First-principles data

According to GGA-PBEsol, ordered Rb0.5K0.5AlCl4 (Cmmm, orthorhombic) has a volume per atom of 25.9 Å3/atom.
At the MACE-MPA-0 (machine-learned potential) level, B2GaIn2Sb5 (Imm2, orthorhombic) (remark: without LO-TO splitting) shows a maximum zone-center phonon frequency (no LO-TO splitting) of 445 cm^-1.
According to GGA-PBEsol, Ge3Si2Sn (Imm2, orthorhombic) (ε_[010] = -2%, uniaxial) has an energy relative to the unstrained structure of 3.708 meV per atom and a uniaxial normal stress (compression negative) of -2.567 GPa.
According to r2SCAN+rVV10, PtS2Se2Sn (C2/m, monoclinic) has a volume per atom of 23.3 Å3/atom.
According to GGA-PBEsol, BiCuSe3Sr (Cmcm, orthorhombic) has a directionally averaged hole effective mass (harmonic mean) of 1.274 m_e.
At the LDA level, ordered Mg0.5Hg0.5S (R3m, rhombohedral) shows an E_form of -0.87 eV/atom.
At the SevenNet-l3i5 (machine-learned potential) level, CaHfO2S (P4/mmm) (at 9 GPa) shows a wavenumber of the lowest-lying optical phonon at the Brillouin zone centre (negative if imaginary) of -235.9 cm^-1.
According to GGA-PBE, CMn4P2 (P-62m, hexagonal) has a volume per atom of 10.9 Å3/atom.
According to HSE06@PBE, As2Ga4NP (I-4, tetragonal) (ε_biax = +2% in the (001) plane) has a calculated electronic band gap of 0.95 eV.
According to GGA-PBE, Al5Cu3Pt2 (P4/mmm, tetragonal) (ε_biax = +0.75% in the (001) plane) has a cell parameter a of 3.167 Å, a lattice constant c of 14.04 Å, a theoretical density of 8.438 g cm⁻³, a nearest-neighbor distance averaged over all atoms of 2.628 Å, a distance from platinum to the closest atom in its first coordination shell of 2.642 Å and a maximum first-shell bond length around platinum of 3.167 Å.
According to HSE06@PBE, BN (boron nitride) (Fmm2, orthorhombic) (ε_biax = +1.2% in the (010) plane) has a calculated electronic band gap of 4.59 eV. Experiment gives unstrained BN (hexagonal, P63/mmc) a band gap of 6.0 eV (direct).
According to MACE-MPA-0 (machine-learned potential), BiO6Pb2Ta (I4/m, tetragonal) has a volume per atom of 15.4 Å3/atom.
At the GGA-PBEsol level, Ge3SiO8 (P2/m) shows a calculated lowest direct band-gap energy E_dir of 1.828 eV.
At the GGA-PBEsol level, Co2GeS2Se (P2_1, monoclinic) (ε_biax = +2.4% in the (010) plane) shows a cell parameter a of 5.654 Å, a cell parameter along the b axis of 5.473 Å, a lattice constant c of 5.663 Å, a theoretical density of 6.325 g cm⁻³, a nearest-neighbor distance averaged over all atoms of 2.272 Å and a distance from selenium to the closest atom in its first coordination shell of 2.362 Å.
At the PBE+U level, ErGd2Zn9 (R-3m, rhombohedral) shows an E_form of -0.30 eV/atom.
According to r²SCAN, In3Ga3P4As2 (Cm) (remark: doubtful: it includes the strain energy of another functional's geometry) has an E_form of -0.41 eV/atom.
According to rSCAN, AlGaO3 (R-3, rhombohedral) has a directionally averaged hole effective mass (harmonic mean) of 1.628 m_e.
According to WC, SnC (tin carbide) (P6_3mc, hexagonal) (ε_[1-100] = +3%, uniaxial) has a CBM effective mass of 0.07 m_e.
At the optB86b-vdW level, ordered CaBr1.5Cl0.5 (Pm, monoclinic) (ε_[001] = -1.2%, uniaxial) shows a calculated lowest direct band-gap energy E_dir of 4.508 eV.
According to rev-vdW-DF2, Br2N2NbSc (P-6m2, hexagonal) has a calculated electronic band gap of 0.00 eV.
According to r²SCAN, cristobalite-like boron phosphate has a static relative permittivity of 4.8.
According to r²SCAN, cubic BaTiO3 (Pm-3m) has a volume per atom of 12.9 Å3/atom. Measurements on BaTiO3 (Pm-3m) find a volume of 12.89 Å³/atom (diffraction).
According to GGA-PBE, cubic BZO (initial space group P4mm) has a total-energy difference E − E_Pm-3m of 0.00 meV per atom.
According to GGA-PBE, AuGeMnNi (F-43m, cubic) has a DOS within ~0.2 eV of E_F of 0.569 states/eV per atom, a mean Fermi velocity ⟨v_F⟩ of 4.869 10⁵ m/s, a spin polarisation near the Fermi level of -13.97 % and a max. atomic spin moment m_s of 3.689 Bohr magnetons.